Simulation summary

compound, space group, functional, remark, result, lab value
Mn2FeSn, F-43m, HSE03, -, D(E) averaged from about 0.2 eV below to about 0.2 eV above EF 0.523 states/eV per atom; spin polarization near the Fermi level -67.30 %; maximum spin magnetic moment on a single atom 4.265 μ_B, -
Ga4PN2Sb, R3m, PBEsol, "doubtful: the cells may differ in a second way, such as a distortion that only some of them made, so their differences needn't come from the stated change; without LO-TO splitting", maximum zone-center phonon frequency (no LO-TO splitting) 677 cm-1, -
LiMnBr4, I-4, HSE06, -, formation energy -1.15 eV/atom, -
LuBi2O4Cl, P4/mmm, PBEsol, -, mean atomic volume 16.0 A^3/atom, volume = 16.18 Å³/atom (diffraction)